Computed values

Task: estimate the vdW-DF-C09 result for RbNbCl6 (space group C2/m, monoclinic).
Answer: heat of formation -1.8 eV atom⁻¹

Task: estimate the BLYP result for ordered W0.75Mo0.25N (space group Fmm2, orthorhombic) (remark: doubtful: it includes the strain energy of another functional's geometry).
Answer: heat of formation -0.3 eV atom⁻¹

Q: What does SCAN give for YRuIr (space group Imma) (remark: doubtful: it includes the strain energy of another functional's geometry)?
A: The heat of formation is -0.7 eV atom⁻¹.

Q: What does PET-OMat-S (machine-learned potential) give for Nb2Mo2AgCu3 (space group P4mm, tetragonal)?
A: The heat of formation is 0.2 eV atom⁻¹.

Q: What does r2SCAN+rVV10 give for Sn3VSe3Te5 (space group P3m1)?
A: The heat of formation is -0.1 eV atom⁻¹.

Task: estimate the optPBE-vdW result for VZrPt2S8 (space group P3m1, trigonal).
Answer: heat of formation -0.9 eV atom⁻¹

Q: What does MACE-MPA-0 (machine-learned potential) give for Ti3Co2Cu (space group P-3m1, trigonal)?
A: The heat of formation is -0.3 eV atom⁻¹.

Q: What does WC give for Hf4AuCdC2 (space group P-6m2, hexagonal) (remark: doubtful: it includes the strain energy of another functional's geometry)?
A: The heat of formation is -0.7 eV atom⁻¹.

Task: estimate the MS-PBEl result for Pd5Ge (space group C2/m) (remark: doubtful: it includes the strain energy of another functional's geometry).
Answer: heat of formation -0.3 eV atom⁻¹

Task: estimate the optPBE-vdW result for Hf3PAs (space group Cmcm, orthorhombic).
Answer: heat of formation -0.8 eV atom⁻¹

Q: What does DFT-PBEsol give for Hf2Ni2SiGe3 (space group Amm2)?
A: The heat of formation is -0.5 eV atom⁻¹.

Task: estimate the DFT-HSE06 result for Li4Ta3NbO12 (space group Im-3m).
Answer: heat of formation -2.6 eV atom⁻¹

Task: estimate the vdW-DF-C09 result for Y2ScBN4 (space group Pmmm, orthorhombic) (remark: doubtful: it includes the strain energy of another functional's geometry).
Answer: heat of formation -1.1 eV atom⁻¹

Q: What does DFT-HSE06 give for TaNb2Si6 (space group I212121) (I212121 order with 33% unlike pairs) (remark: doubtful: it includes the strain energy of another functional's geometry)?
A: The heat of formation is -0.6 eV atom⁻¹.

Q: What does DFT-PBEsol give for MnFe3CoNi (space group Amm2, orthorhombic)?
A: The heat of formation is 0.1 eV atom⁻¹.

Q: What does TM give for Al3SbAs2 (space group P-3m1, trigonal) (P-3m1 site ordering, fraction of unlike pairs = 17%)?
A: The heat of formation is -0.1 eV atom⁻¹.

Task: estimate the MS2 result for Pb2CoWO6 (space group C2/m) (remark: doubtful: it includes the strain energy of another functional's geometry).
Answer: heat of formation -1.6 eV atom⁻¹

Q: What does optB88-vdW give for V3Re2Al (space group P4/mmm, tetragonal) (remark: doubtful: it includes the strain energy of another functional's geometry)?
A: The heat of formation is -0.3 eV atom⁻¹.

Task: estimate the BLYP result for La2Cr2CSi2 (space group I4/mmm) (remark: doubtful: it includes the strain energy of another functional's geometry).
Answer: heat of formation -0.3 eV atom⁻¹

Q: What does SevenNet-l3i5 (machine-learned potential) give for ordered Zn0.5Cd0.5S2 (space group P21/c, monoclinic)?
A: The heat of formation is -0.3 eV atom⁻¹.

Q: What does DFT-r2SCAN give for MnCo4Pt (space group P2/m, monoclinic)?
A: The heat of formation is -0.1 eV atom⁻¹.

Q: What does MS-PBEl give for MoTe2 (space group P63mc) (remark: doubtful: it includes the strain energy of another functional's geometry)?
A: The heat of formation is -0.1 eV atom⁻¹.
Experimentally, MoTe2 (P21/m) has a formation enthalpy of -84 kJ/mol, or -0.2902 eV/atom (powder, 298.15 K, quoted from O'Hare and Hope).

Q: What does rev-vdW-DF2 give for CuRuI6 (space group C2/m)?
A: The heat of formation is -0.4 eV atom⁻¹.

Q: What does MACE-MPA-0 (machine-learned potential) give for SrTiNiAs2 (space group I-4m2, tetragonal)?
A: The heat of formation is -0.9 eV atom⁻¹.